Relaxed structures from a DFT study of Gd on Ge's site in GeO2 (P42/mnm)

They can include metastable forms and reference structures, such as a clean host or a free molecule. Learned potentials proposed many of the starting structures, and made any amorphous part.

A periodic cell (GdGe31O64, charge -1), relaxed in r2SCAN with forces of up to 0.45 eV/Å left:
96
Lattice="0 8.8233 -5.7402 8.8233 0 -5.7402 -8.8233 0 -5.7402" pbc="T T T"
O 0.879 7.926 -15.638
O -1.354 7.434 -14.331
Ge 0.021 8.796 -14.281
O 0.854 3.534 -12.929
O -0.87 5.243 -12.894
Ge -2.208 6.611 -12.909
Ge 2.216 6.601 -12.911
O 0.869 7.944 -12.869
O -3.553 7.962 -12.912
O 5.278 7.958 -12.928
Gd -0.248 0.25 -11.478
O -1.292 2.962 -11.48
O 3.103 3.125 -11.48
Ge 0.013 4.386 -11.48
Ge 4.408 4.41 -11.48
O 1.36 5.732 -11.48
O 5.702 5.708 -11.48
O -3.081 5.762 -11.48
O -5.777 7.479 -11.48
O -1.35 7.461 -11.48
O 3.081 7.46 -11.48
Ge -4.427 8.815 -11.48
Ge 4.43 8.805 -11.48
O -3.575 3.567 -10.074
O -0.87 5.243 -10.066
Ge -2.208 6.611 -10.051
O 0.868 7.944 -10.091
Ge -2.255 2.249 -9.986
Ge 2.26 2.232 -10.034
O 0.854 3.534 -10.031
O 5.254 3.557 -10.041
O -5.288 5.286 -10.039
O 3.55 5.273 -10.036
Ge -6.655 6.647 -10.026
Ge 2.216 6.601 -10.049
Ge 6.586 6.558 -10.032
O -3.553 7.962 -10.048
O 5.278 7.959 -10.031
O -0.98 0.98 -9.656
O 7.399 3.164 -8.65
Ge 0.02 8.795 -8.679
O 1.388 1.342 -8.592
O -3.166 1.414 -8.571
O 5.657 1.414 -8.648
O -5.748 3.076 -8.629
O 3.075 3.076 -8.59
O -1.425 3.165 -8.569
Ge -4.422 4.416 -8.61
Ge -0.004 4.41 -8.609
Ge 4.401 4.416 -8.609
Ge 8.819 4.41 -8.61
O -7.464 5.722 -8.586
O -3.079 5.737 -8.629
O 1.36 5.722 -8.633
O 5.744 5.737 -8.59
O -1.354 7.435 -8.629
O -5.736 7.463 -8.587
O 3.087 7.463 -8.632
Ge -4.416 8.821 -8.61
Ge 4.408 8.821 -8.609
O 0.878 7.927 -7.321
O -5.266 0.85 -7.18
O 3.575 0.866 -7.155
Ge -6.564 2.232 -7.185
Ge -2.217 2.21 -7.164
Ge 2.205 2.2 -7.168
Ge 6.568 2.249 -7.234
O 0.85 3.541 -7.172
O -3.569 3.557 -7.178
O -5.273 5.273 -7.184
O -0.85 5.266 -7.179
O 3.535 5.286 -7.18
Ge -2.238 6.558 -7.188
Ge 2.169 6.647 -7.193
O -0.864 0.861 -7.126
O 5.248 3.567 -7.146
Ge -0.009 0.002 -5.74
O 1.358 1.339 -5.739
O 5.854 1.284 -5.74
O -7.301 1.44 -5.739
O -3.084 1.352 -5.74
O -1.363 3.081 -5.74
O 3.053 3.076 -5.74
Ge 0.002 4.419 -5.74
Ge 4.365 4.45 -5.739
O 1.345 5.762 -5.739
O -1.457 7.304 -5.74
O -0.864 0.861 -4.353
O -5.266 0.851 -4.299
O 3.575 0.866 -4.325
Ge -2.218 2.21 -4.316
Ge 2.205 2.2 -4.311
O 0.85 3.541 -4.307
O -0.851 5.266 -4.301
O 1.388 1.342 -2.887
O -0.981 0.98 -1.824

A periodic cell (GdGe31O64, charge +1), relaxed in r2SCAN with forces of up to 0.32 eV/Å left:
96
Lattice="0 8.8233 -5.7402 8.8233 0 -5.7402 -8.8233 0 -5.7402" pbc="T T T"
O 1.079 8.31 -15.816
O 1.31 5.851 -14.41
O -1.29 7.452 -14.397
O 0.871 3.487 -12.938
O -0.825 5.257 -12.917
Ge -2.167 6.633 -12.928
Ge 2.201 6.623 -12.932
O 5.322 7.944 -12.908
O -3.522 7.987 -12.928
O 0.859 7.973 -12.911
O 2.919 2.914 -11.472
O -1.31 3.02 -11.488
Ge 0.022 4.389 -11.481
Ge 4.337 4.367 -11.481
Ge -4.42 4.473 -11.506
O 1.351 5.733 -11.503
O 5.643 5.668 -11.494
O -3.042 5.769 -11.5
O 3.082 7.449 -11.498
O -5.708 7.469 -11.503
O -1.32 7.466 -11.493
Ge -4.382 8.82 -11.465
Ge 4.437 8.792 -11.482
O 1.464 0.69 -10.895
O 5.175 3.511 -10.059
O -3.568 3.579 -10.088
O -0.84 5.245 -10.059
O 3.49 5.22 -10.058
O -5.253 5.277 -10.052
Ge -6.516 6.616 -10.073
Ge -2.171 6.616 -10.06
Ge 2.204 6.602 -10.064
O 0.874 7.946 -10.096
Ge -2.261 2.291 -9.983
O 0.842 3.452 -10.045
Ge 6.547 6.497 -10.045
O -3.521 7.947 -10.042
O 5.305 7.952 -10.045
Ge 2.241 2.132 -9.911
O -0.916 1.083 -9.681
O -5.713 3.092 -8.696
O 7.347 3.248 -8.686
Ge 0.031 8.805 -8.687
O -3.155 1.408 -8.576
O 5.745 1.385 -8.626
O 3.066 3.074 -8.567
Ge -4.397 4.419 -8.619
Ge 0.013 4.388 -8.608
Ge 4.376 4.417 -8.614
O -3.075 5.725 -8.64
O 1.349 5.736 -8.638
O 5.74 5.742 -8.586
O -5.712 7.467 -8.603
O -1.357 7.456 -8.605
O 3.092 7.461 -8.649
Ge -4.348 8.819 -8.59
Ge 4.415 8.814 -8.618
Ge -0.036 0.087 -8.501
O 1.376 1.353 -8.469
O -1.457 3.194 -8.55
Ge -6.508 2.257 -7.329
Ge 6.592 2.318 -7.254
O 0.865 7.987 -7.285
O -5.315 0.833 -7.155
Ge -2.235 2.227 -7.155
O -3.651 3.51 -7.162
O 0.873 3.562 -7.152
O 5.233 3.567 -7.164
O -5.352 5.203 -7.197
O -0.843 5.249 -7.194
O 3.523 5.294 -7.186
Ge -2.248 6.489 -7.193
Ge 2.15 6.678 -7.207
O -0.896 0.883 -7.098
O 3.617 0.869 -7.148
Ge 2.241 2.223 -7.124
Gd 8.236 0.2 -5.819
O 5.92 1.271 -5.755
Ge 0.004 0.01 -5.737
O 1.375 1.338 -5.735
O -3.082 1.355 -5.738
O -1.379 3.1 -5.741
O 3.082 3.095 -5.734
Ge 0.002 4.431 -5.742
O 1.328 5.837 -5.723
O -1.418 7.157 -5.735
O -0.847 0.871 -4.356
O 3.609 0.869 -4.338
Ge -2.211 2.217 -4.322
Ge 2.227 2.204 -4.348
O 0.872 3.555 -4.311
O -0.86 5.253 -4.309
O -5.17 0.875 -4.25
O 1.45 1.319 -2.923
Ge -0.004 4.417 -2.896
O -0.797 1.194 -1.865

A periodic cell (GdGe31O64, charge -1), relaxed in r2SCAN with forces of up to 0.39 eV/Å left:
96
Lattice="0 8.8233 -5.7402 8.8233 0 -5.7402 -8.8233 0 -5.7402" pbc="T T T"
O 0.94 7.874 -15.5
O -1.374 7.458 -14.334
O 0.854 3.551 -12.926
O -0.86 5.267 -12.908
Ge -2.207 6.619 -12.909
Ge 2.217 6.606 -12.91
O -3.563 7.962 -12.906
O 0.867 7.955 -12.87
O 5.272 7.969 -12.927
O 1.497 1.507 -11.483
O -1.328 3.027 -11.483
Ge 0.001 4.396 -11.482
O 1.359 5.739 -11.483
O -3.067 5.755 -11.482
O 7.318 7.333 -11.482
O -5.812 7.506 -11.483
O -1.353 7.476 -11.482
O 3.084 7.466 -11.483
Gd -8.787 8.791 -11.482
Ge 4.427 8.821 -11.482
O -3.554 3.553 -10.057
O -5.266 5.269 -10.061
O -0.86 5.267 -10.057
Ge -2.207 6.619 -10.056
Ge 2.217 6.606 -10.056
O -3.564 7.962 -10.059
O 0.867 7.955 -10.095
Ge -2.213 2.212 -10.014
Ge 2.254 2.26 -10.032
O 0.853 3.55 -10.038
O 5.266 3.557 -10.038
O 3.559 5.269 -10.039
Ge -6.604 6.603 -10.009
Ge 6.566 6.571 -10.034
O 5.271 7.968 -10.038
O -0.934 0.934 -9.794
O -3.128 1.388 -8.583
O 1.367 1.37 -8.595
O 5.696 1.389 -8.643
O -5.744 3.083 -8.636
O -1.39 3.129 -8.583
O 3.079 3.083 -8.589
O 7.434 3.127 -8.642
Ge -4.411 4.412 -8.614
Ge -0.001 4.412 -8.613
Ge 4.412 4.412 -8.611
O -7.429 5.687 -8.58
O -3.08 5.744 -8.634
O 1.396 5.687 -8.646
O 5.744 5.744 -8.59
O -5.691 7.432 -8.581
O 3.131 7.432 -8.644
O -1.374 7.459 -8.631
Ge -0.005 0.004 -8.534
O 0.939 7.873 -7.465
O -5.276 0.859 -7.187
O 3.557 0.862 -7.168
Ge -2.22 2.22 -7.171
Ge 2.204 2.205 -7.17
Ge 6.61 2.212 -7.21
Ge -6.569 2.26 -7.192
O -3.558 3.557 -7.186
O 0.859 3.56 -7.166
O 5.269 3.553 -7.168
O -5.265 5.268 -7.186
O -0.855 5.278 -7.188
O 3.558 5.269 -7.164
Ge -2.257 6.571 -7.191
Ge 2.219 6.602 -7.216
O -0.871 0.872 -7.13
Ge -4.431 0.006 -5.743
Ge -0.001 0 -5.742
O 5.795 1.328 -5.742
O -3.086 1.36 -5.743
O 1.349 1.351 -5.742
O -5.702 3.124 -5.742
O -1.361 3.087 -5.743
O 3.066 3.068 -5.742
Ge -4.412 4.413 -5.742
Ge -0.005 4.43 -5.743
Ge 4.415 4.408 -5.742
O -3.12 5.701 -5.742
O 1.323 5.805 -5.743
O -0.87 0.872 -4.354
O -5.276 0.858 -4.298
O 3.557 0.861 -4.317
Ge -2.22 2.221 -4.316
Ge 2.204 2.206 -4.315
O 0.858 3.56 -4.319
O -0.856 5.277 -4.298
Ge -0.004 0.003 -2.951
Ge -4.413 0.001 -2.872
Ge 4.41 0.001 -2.872
O 1.366 1.37 -2.888
Ge -0.001 4.412 -2.872
O -0.935 0.933 -1.691

A periodic cell (GdGe77O156, charge -1), relaxed in r2SCAN with forces of up to 0.15 eV/Å left:
234
Lattice="0 13.235 2.8701 -13.235 0 2.8701 8.8233 4.4117 11.4803" pbc="T T T"
O -5.259 0.863 1.423
O -0.863 5.26 1.424
Ge -2.243 2.243 1.495
O -0.968 0.971 1.804
O -7.47 1.351 2.868
O -3.163 1.417 2.92
O 1.387 1.359 2.887
O -11.705 1.454 2.87
O -5.751 3.065 2.87
O -1.418 3.164 2.92
Ge -8.795 4.439 2.87
Ge -4.415 4.416 2.877
Ge -0.006 4.42 2.878
O -3.063 5.751 2.87
O 1.35 5.759 2.87
O -1.352 7.471 2.868
Ge -4.439 8.796 2.871
Ge 0.001 8.83 2.869
O -3.138 10.099 2.87
O -1.455 11.709 2.87
O -9.645 0.875 4.319
Ge -6.619 2.208 4.308
Ge -2.21 2.209 4.325
Ge 2.207 2.204 4.313
Ge -10.962 2.25 4.315
O -12.37 3.557 4.323
O -7.939 3.575 4.315
O -3.568 3.568 4.319
O 0.854 3.555 4.31
O -9.661 5.298 4.314
O -5.282 5.283 4.301
O -0.843 5.298 4.316
Ge -11.025 6.619 4.307
Ge -6.628 6.628 4.311
Ge -2.207 6.62 4.308
Ge 2.203 6.622 4.305
O -3.576 7.939 4.315
O -7.973 7.972 4.309
O 0.858 7.962 4.302
O -0.873 9.647 4.319
O -9.694 9.695 4.309
O -5.297 9.662 4.314
Ge -6.619 11.026 4.307
Ge -2.249 10.964 4.314
O -3.558 12.369 4.324
O 0.89 12.343 4.471
O -5.757 3.063 5.742
O 3.068 3.062 5.74
Ge -8.812 4.427 5.743
Ge -4.42 4.421 5.731
Ge 0.001 4.418 5.742
O -7.479 5.772 5.743
O -3.062 5.757 5.742
O 1.348 5.761 5.739
O -10.177 7.487 5.742
O -5.772 7.48 5.743
O -1.351 7.478 5.747
O 3.057 7.482 5.739
Ge -8.841 8.841 5.741
Ge -4.426 8.812 5.743
Ge 0.006 8.817 5.747
O -11.908 10.194 5.739
O -7.486 10.177 5.742
O -10.195 11.909 5.739
O -5.76 11.886 5.741
Ge -8.829 13.235 5.739
Ge -4.42 13.24 5.748
O -10.148 3.088 5.759
O -1.353 3.075 5.753
O -3.086 10.148 5.758
O 1.369 10.132 5.766
O -1.36 11.849 5.757
Ge 0.022 13.214 5.822
Ge -6.619 2.205 7.173
Ge -2.209 2.209 7.18
O -7.958 3.563 7.178
O -3.557 3.556 7.161
O 0.864 3.557 7.174
O 5.271 3.558 7.17
O -9.68 5.279 7.177
O -5.279 5.28 7.156
O -0.85 5.275 7.179
O 3.529 5.254 7.165
Ge -6.63 6.631 7.175
Ge -2.204 6.619 7.173
Ge 2.208 6.616 7.173
O 0.854 7.95 7.183
O -7.977 7.977 7.171
O -3.563 7.958 7.178
O -9.697 9.698 7.172
O -5.278 9.682 7.177
O -0.858 9.673 7.184
O 3.553 9.683 7.183
Ge -6.622 11.032 7.175
Ge -2.204 11.029 7.183
Ge 2.213 11.022 7.181
Ge -11.059 11.059 7.195
O -7.963 12.376 7.173
O -3.555 12.38 7.181
O 0.867 12.367 7.238
O -5.297 14.079 7.186
O -0.86 14.095 7.243
O -5.758 3.058 8.597
O -1.339 3.061 8.606
O 3.069 3.06 8.61
Ge -8.827 4.413 8.608
Ge -4.416 4.417 8.573
Ge 0.008 4.411 8.609
Ge 4.408 4.415 8.603
O -7.489 5.769 8.599
O -3.057 5.758 8.597
O 1.359 5.756 8.612
O 5.662 5.827 8.561
O -5.769 7.489 8.599
O -1.348 7.479 8.612
O 3.073 7.472 8.609
Ge -8.838 8.838 8.603
Ge -4.412 8.827 8.608
Ge 0.002 8.82 8.613
Ge 4.416 8.82 8.598
O -7.482 10.177 8.609
O -3.061 10.167 8.611
O 1.353 10.164 8.617
O -10.133 11.867 8.636
O -5.761 11.888 8.61
O -1.35 11.885 8.626
O 3.071 11.883 8.616
Ge -8.816 13.229 8.617
Ge -4.418 13.234 8.613
Ge -0.004 13.239 8.649
Ge 4.414 13.233 8.613
O -7.477 14.586 8.616
O -3.075 14.587 8.623
O 1.351 14.584 8.625
O -3.544 3.544 9.984
O 0.879 3.557 10.039
O -5.271 5.272 9.979
O -0.841 5.273 10.038
Ge -6.622 6.622 10.027
Ge -2.203 6.615 10.039
Ge 2.215 6.615 10.045
Ge 6.582 6.653 9.987
O -7.977 7.977 10.02
O -3.558 7.963 10.04
O 0.871 7.968 10.043
O -5.253 9.707 10.035
O -0.849 9.687 10.045
O 3.553 9.683 10.036
Ge -6.616 11.027 10.043
Ge -2.205 11.026 10.049
Ge 2.207 11.029 10.04
O -3.557 12.371 10.044
O 5.267 12.364 10.043
O -5.274 14.086 10.049
O 3.549 14.085 10.045
Ge 2.209 15.44 10.049
O 3.568 5.273 10.056
O 5.261 7.973 10.06
O -7.95 12.38 10.054
O 0.86 12.374 10.064
O -9.672 14.094 10.054
O -0.86 14.096 10.067
Ge -4.39 4.389 11.4
O -5.829 7.575 11.431
Ge 0.012 4.404 11.473
Ge 4.43 4.395 11.481
Gd 8.622 4.611 11.479
O 5.855 5.697 11.481
O -3.023 5.77 11.464
O 1.36 5.76 11.476
O 7.537 7.38 11.481
O -1.322 7.499 11.463
O 3.073 7.479 11.478
Ge -4.415 8.827 11.474
Ge 0.018 8.834 11.477
Ge 4.392 8.843 11.478
O -7.471 10.162 11.479
O -3.059 10.165 11.48
O 1.356 10.173 11.476
O 5.757 10.163 11.478
O -5.756 11.877 11.482
O -1.349 11.891 11.482
O 3.062 11.88 11.476
Ge -4.411 13.228 11.479
Ge 0.002 13.233 11.493
Ge 4.402 13.218 11.477
O -7.478 14.583 11.481
O -3.06 14.574 11.476
O 1.345 14.584 11.481
O 5.738 14.557 11.463
O -5.379 5.381 12.547
O -0.82 5.285 12.899
Ge 2.21 6.618 12.914
Ge -2.138 6.66 12.905
O -3.545 7.967 12.899
O 0.888 7.985 12.907
O 5.259 7.977 12.899
O -5.272 9.668 12.926
O -0.833 9.707 12.905
O 3.547 9.689 12.92
Ge -6.615 11.021 12.915
Ge -2.199 11.025 12.915
Ge 2.201 11.035 12.911
Ge 6.617 11.026 12.914
O 5.25 12.347 12.907
O -3.558 12.356 12.909
O 0.859 12.376 12.925
O -5.273 14.077 12.908
O -0.853 14.088 12.913
O 3.529 14.07 12.905
O 7.952 14.056 12.898
Ge -6.615 15.438 12.908
Ge -2.197 15.433 12.909
Ge 2.21 15.434 12.915
Ge 6.576 15.374 12.907
O 5.267 16.779 12.898
O -1.277 7.551 14.35
O -5.76 11.876 14.346
Ge -4.404 13.224 14.343
O -3.04 14.541 14.324
O -5.771 16.259 14.334
O -1.306 16.277 14.324
Ge -4.396 8.806 14.351
O -3.053 10.161 14.351
O 1.351 10.184 14.351
O -1.349 11.893 14.351
O 3.051 11.885 14.351
Ge -0.01 13.245 14.359
O 1.342 14.584 14.351
O 3.073 16.289 14.351
O -3.521 16.753 15.62
O -3.551 12.369 15.787
Ge -2.234 15.469 15.764
O 0.865 16.786 15.787

A periodic cell (GdGe31O64, charge -1), relaxed in HSE06 with forces of up to 0.17 eV/Å left:
96
Lattice="0 8.8233 -5.7402 8.8233 0 -5.7402 -8.8233 0 -5.7402" pbc="T T T"
O 0.884 7.928 -15.606
O -1.368 7.429 -14.33
Ge 0.017 8.8 -14.275
Ge 4.407 8.82 -14.35
O 0.853 3.544 -12.926
O -0.866 5.24 -12.897
Ge -2.209 6.614 -12.909
Ge 2.216 6.6 -12.911
O -3.564 7.964 -12.91
O 0.86 7.955 -12.867
O 5.27 7.962 -12.925
O -1.294 2.961 -11.48
O 3.115 3.131 -11.48
Ge 0.011 4.393 -11.48
Ge 4.407 4.41 -11.48
O 1.361 5.741 -11.48
O 5.691 5.699 -11.48
O -3.075 5.762 -11.48
O -5.796 7.488 -11.48
O -1.359 7.456 -11.48
O 3.073 7.457 -11.48
Ge -4.43 8.816 -11.48
Ge 4.424 8.806 -11.48
O -3.571 3.563 -10.068
O -0.866 5.24 -10.063
Ge -2.209 6.614 -10.051
O 0.86 7.955 -10.093
Ge -2.246 2.24 -9.984
Ge 2.265 2.241 -10.035
O 0.853 3.544 -10.034
O 5.251 3.563 -10.037
O -5.283 5.278 -10.046
O 3.55 5.27 -10.033
Ge 2.216 6.6 -10.049
Ge 6.576 6.551 -10.033
Ge -6.659 6.652 -10.021
O -3.564 7.964 -10.05
O 5.27 7.962 -10.034
O -0.969 0.966 -9.669
Ge 0.017 8.8 -8.685
O -3.151 1.408 -8.57
O 1.391 1.359 -8.59
O 5.672 1.408 -8.649
O -5.749 3.075 -8.627
O -1.417 3.147 -8.57
O 3.075 3.075 -8.592
O 7.407 3.146 -8.65
Ge -4.425 4.418 -8.611
Ge -0.004 4.409 -8.61
Ge 4.399 4.418 -8.609
Ge 8.819 4.409 -8.609
O -7.46 5.725 -8.584
O -3.08 5.739 -8.628
O 1.364 5.725 -8.635
O 5.743 5.739 -8.591
O -1.368 7.429 -8.629
O -5.734 7.455 -8.585
O 3.089 7.455 -8.635
Ge 4.407 8.82 -8.61
O 0.884 7.929 -7.354
O -5.262 0.849 -7.181
O 3.578 0.862 -7.157
Ge -6.558 2.241 -7.184
Ge -2.22 2.213 -7.163
Ge 2.203 2.202 -7.168
Ge 6.577 2.24 -7.235
O -3.573 3.563 -7.182
O 0.851 3.555 -7.17
O 5.252 3.563 -7.152
O -5.273 5.27 -7.187
O -0.853 5.258 -7.181
O 3.54 5.278 -7.174
Ge -2.248 6.551 -7.186
Ge 2.164 6.652 -7.198
O -0.859 0.854 -7.123
Ge -0.011 0.004 -5.74
Gd 8.604 0.216 -5.738
O 1.362 1.35 -5.74
O 5.858 1.285 -5.74
O -3.08 1.359 -5.74
O -7.294 1.466 -5.74
O -1.368 3.076 -5.74
O 3.052 3.071 -5.739
Ge 0.001 4.422 -5.74
Ge 4.375 4.441 -5.739
O 1.331 5.786 -5.74
O -1.477 7.291 -5.74
O -0.859 0.854 -4.357
O -5.262 0.85 -4.298
O 3.578 0.862 -4.322
Ge -2.22 2.213 -4.316
Ge 2.203 2.202 -4.311
O 0.851 3.555 -4.309
O -0.854 5.258 -4.299
O 1.391 1.359 -2.889
O -0.969 0.965 -1.81

A periodic cell (GdGe31O64, net moment 1 μB), relaxed in HSE06 with forces of up to 0.16 eV/Å left:
96
Lattice="0 8.8233 -5.7402 8.8233 0 -5.7402 -8.8233 0 -5.7402" pbc="T T T"
O 0.899 7.915 -15.581
O -1.328 7.438 -14.346
O 0.856 3.544 -12.931
O -0.86 5.243 -12.902
Ge -2.2 6.61 -12.907
Ge 2.206 6.611 -12.914
O -3.552 7.965 -12.911
O 0.842 7.974 -12.872
O 5.272 7.96 -12.93
O -1.289 2.952 -11.483
O 3.105 3.128 -11.485
Ge 0.015 4.393 -11.482
Ge 4.394 4.422 -11.478
O 1.357 5.749 -11.488
O 5.689 5.711 -11.485
O -3.07 5.756 -11.482
O -5.798 7.484 -11.466
O -1.355 7.454 -11.478
O 3.067 7.46 -11.488
Ge 4.424 8.802 -11.482
O -3.567 3.559 -10.07
O -0.864 5.234 -10.064
O 0.864 7.952 -10.085
Ge 2.267 2.247 -10.045
Ge -2.257 2.251 -9.98
O 0.854 3.54 -10.034
O 5.242 3.574 -10.038
O -5.25 5.244 -10.048
O 3.542 5.275 -10.034
Ge -6.544 6.538 -10.041
Ge 6.569 6.548 -10.044
Ge -2.205 6.606 -10.049
Ge 2.213 6.604 -10.049
O -3.564 7.959 -10.049
O 5.276 7.962 -10.035
O -0.972 0.97 -9.667
O 5.663 1.419 -8.653
O 7.397 3.155 -8.653
Ge 0.022 8.796 -8.683
O 1.38 1.321 -8.605
O -3.151 1.411 -8.565
O -5.742 3.069 -8.625
O -1.419 3.146 -8.565
O 3.063 3.066 -8.593
Ge -4.406 4.399 -8.598
Ge -0.002 4.409 -8.61
Ge 4.39 4.426 -8.614
O -3.076 5.734 -8.625
O 1.361 5.73 -8.632
O -7.472 5.753 -8.613
O 5.751 5.752 -8.592
O -1.363 7.426 -8.627
O -5.759 7.465 -8.613
O 3.086 7.457 -8.632
Ge 4.408 8.818 -8.609
Ge -0.058 0.052 -8.462
O 0.874 7.942 -7.327
O -5.262 0.84 -7.177
O 3.576 0.854 -7.162
Ge -6.56 2.227 -7.183
Ge -2.241 2.234 -7.154
Ge 2.207 2.194 -7.167
Ge 6.565 2.252 -7.242
O 0.851 3.544 -7.171
O -3.576 3.568 -7.169
O 5.251 3.565 -7.165
O -5.281 5.275 -7.199
O -0.846 5.256 -7.177
O 3.539 5.279 -7.172
Ge -2.235 6.552 -7.184
Ge 2.157 6.66 -7.202
O -0.885 0.879 -7.079
Gd 8.543 0.272 -5.771
Ge 4.396 4.422 -5.758
Ge -4.417 0 -5.738
Ge -0.009 0.002 -5.715
O 1.364 1.347 -5.738
O 5.868 1.281 -5.743
O -7.299 1.435 -5.727
O -3.089 1.369 -5.733
O -1.377 3.083 -5.734
O 3.061 3.065 -5.742
Ge -0.007 4.41 -5.738
O 1.333 5.79 -5.726
O -1.444 7.29 -5.728
O -5.266 0.848 -4.299
O -0.86 0.854 -4.348
O 3.584 0.858 -4.324
Ge -2.225 2.218 -4.315
Ge 2.211 2.199 -4.309
O 0.857 3.557 -4.309
O -0.854 5.26 -4.299
Ge -4.405 0.007 -2.874
O 1.392 1.356 -2.887
Ge -0.014 4.399 -2.875
O -0.984 0.981 -1.837

A periodic cell (GdGe31O64, charge +1), relaxed in HSE06 with forces of up to 0.15 eV/Å left:
96
Lattice="0 8.8233 -5.7402 8.8233 0 -5.7402 -8.8233 0 -5.7402" pbc="T T T"
O 1.092 8.341 -15.771
O 1.327 5.848 -14.411
O -1.304 7.455 -14.389
O 0.874 3.495 -12.944
O -0.82 5.248 -12.925
Ge -2.167 6.636 -12.933
Ge 2.199 6.625 -12.938
O 5.307 7.944 -12.913
O -3.538 7.987 -12.928
O 0.851 7.987 -12.913
O 2.902 2.892 -11.472
O -1.3 3.009 -11.495
Ge 0.025 4.386 -11.485
Ge 4.354 4.385 -11.479
Ge -4.401 4.465 -11.514
O 1.349 5.741 -11.506
O -3.032 5.769 -11.504
O 3.07 7.445 -11.5
O -5.722 7.478 -11.498
O -1.326 7.459 -11.497
Ge -4.388 8.822 -11.466
Ge 4.429 8.793 -11.484
O 1.454 0.672 -10.833
O 5.172 3.52 -10.058
O -3.559 3.58 -10.086
O -0.837 5.237 -10.061
O 3.492 5.214 -10.061
O -5.235 5.271 -10.062
Ge -6.496 6.598 -10.072
Ge -2.17 6.62 -10.064
Ge 2.202 6.599 -10.067
O 0.871 7.957 -10.096
Ge -2.258 2.287 -9.982
O 0.84 3.46 -10.04
Ge 6.542 6.5 -10.046
O -3.526 7.948 -10.048
O 5.29 7.952 -10.048
Ge 2.242 2.131 -9.906
O -0.934 1.063 -9.679
O -5.708 3.099 -8.701
O 7.372 3.214 -8.688
O 3.09 7.45 -8.651
Ge 0.028 8.804 -8.69
O -3.154 1.411 -8.572
O 5.743 1.394 -8.632
O 3.066 3.067 -8.566
Ge -4.392 4.423 -8.617
Ge 0.011 4.392 -8.609
Ge 4.372 4.416 -8.616
O -3.073 5.722 -8.634
O 1.355 5.738 -8.64
O 5.746 5.745 -8.597
O -1.365 7.44 -8.615
O -5.708 7.453 -8.605
Ge -4.347 8.821 -8.591
Ge 4.414 8.811 -8.62
Ge -0.043 0.106 -8.491
O 1.37 1.384 -8.454
O -1.453 3.18 -8.547
Ge -6.492 2.277 -7.334
Ge 6.599 2.307 -7.257
O 0.87 7.993 -7.312
O -5.317 0.835 -7.164
Ge -2.243 2.229 -7.154
O -3.657 3.513 -7.16
O 5.248 3.57 -7.172
O -5.344 5.201 -7.195
O -0.845 5.251 -7.192
O 3.539 5.284 -7.185
Ge -2.254 6.491 -7.196
Ge 2.145 6.688 -7.212
O -0.889 0.883 -7.091
O 3.618 0.861 -7.148
Ge 2.238 2.23 -7.117
O 0.869 3.582 -7.147
Gd 8.26 0.184 -5.811
O 5.928 1.273 -5.754
O -3.176 5.663 -5.755
Ge 0.003 0.006 -5.735
O -3.081 1.358 -5.739
O 1.378 1.351 -5.733
O -1.39 3.094 -5.74
O 3.087 3.087 -5.733
Ge 0 4.435 -5.744
O 1.329 5.858 -5.723
O -1.454 7.17 -5.739
O -0.84 0.86 -4.36
Ge 2.223 2.204 -4.353
O 3.605 0.86 -4.336
Ge -2.213 2.216 -4.324
O 0.873 3.575 -4.319
O -0.858 5.255 -4.311
O -5.162 0.873 -4.244
O 1.444 1.36 -2.919
Ge -0.005 4.416 -2.899
O -0.833 1.135 -1.86

A periodic cell (GdGe31O64, charge +1), relaxed in DD-RSH-CAM with forces of up to 0.33 eV/Å left:
96
Lattice="0 8.8233 -5.7402 8.8233 0 -5.7402 -8.8233 0 -5.7402" pbc="T T T"
O 1.097 8.357 -15.734
O -1.316 7.455 -14.382
O 0.877 3.504 -12.948
O -0.817 5.244 -12.929
Ge -2.168 6.637 -12.933
Ge 2.2 6.623 -12.939
O 5.296 7.944 -12.917
O -3.549 7.988 -12.928
O 0.846 7.995 -12.912
O -1.298 3.006 -11.498
Ge 0.025 4.386 -11.486
Ge 4.364 4.394 -11.479
Ge -4.391 4.46 -11.517
O 1.349 5.745 -11.507
O -3.028 5.77 -11.506
O 3.064 7.442 -11.502
O -5.733 7.484 -11.496
O -1.331 7.455 -11.498
Ge 4.426 8.792 -11.486
O 1.45 0.672 -10.792
O 5.172 3.528 -10.057
O -3.554 3.581 -10.084
O -0.835 5.233 -10.062
O 3.496 5.212 -10.062
O -5.224 5.267 -10.067
Ge -6.482 6.587 -10.071
Ge -2.172 6.621 -10.067
Ge 2.202 6.597 -10.069
O 0.869 7.963 -10.1
Ge -2.254 2.283 -9.981
O 0.841 3.468 -10.038
Ge 6.538 6.502 -10.045
O -3.531 7.95 -10.05
O 5.278 7.951 -10.048
Ge 2.245 2.131 -9.898
O -0.943 1.05 -9.678
O -5.705 3.102 -8.705
O 7.385 3.193 -8.688
O -7.484 5.845 -8.671
O 3.087 7.446 -8.652
Ge 0.025 8.804 -8.699
O -3.149 1.412 -8.57
O 5.742 1.399 -8.638
O 3.069 3.063 -8.562
Ge -4.388 4.423 -8.618
Ge 0.009 4.395 -8.609
Ge 4.372 4.414 -8.617
O -3.073 5.721 -8.633
O 1.36 5.741 -8.641
O 5.75 5.746 -8.601
O -5.707 7.445 -8.607
O -1.372 7.429 -8.622
Ge -4.347 8.822 -8.592
Ge 4.413 8.812 -8.621
Ge -0.043 0.118 -8.482
O -1.447 3.168 -8.547
O 1.368 1.402 -8.445
Ge -6.484 2.288 -7.342
Ge 6.601 2.3 -7.26
O 0.874 7.993 -7.335
O -5.312 0.839 -7.17
Ge -2.246 2.231 -7.154
O -3.657 3.518 -7.16
O 5.256 3.571 -7.176
O -5.336 5.199 -7.195
O -0.849 5.248 -7.191
O 3.549 5.277 -7.185
Ge -2.26 6.492 -7.198
Ge 2.147 6.69 -7.216
O -0.886 0.884 -7.086
O 3.618 0.855 -7.148
Ge 2.235 2.235 -7.113
O 0.867 3.593 -7.144
Gd 8.276 0.164 -5.809
O 5.93 1.279 -5.754
O -3.175 5.66 -5.754
Ge -4.389 0.001 -5.728
Ge 0.002 0.003 -5.735
O -3.081 1.361 -5.739
O 1.38 1.361 -5.731
O -5.931 2.878 -5.732
O -1.395 3.089 -5.739
O 3.088 3.084 -5.734
Ge -0.002 4.436 -5.744
O 1.334 5.867 -5.725
O -1.479 7.173 -5.74
O -0.838 0.854 -4.363
Ge 2.223 2.207 -4.355
O 3.604 0.855 -4.336
Ge -2.216 2.216 -4.325
O 0.871 3.585 -4.323
O -0.859 5.253 -4.311
O -5.162 0.868 -4.242
O 1.442 1.38 -2.919
Ge -0.006 4.415 -2.901
O -0.854 1.104 -1.861
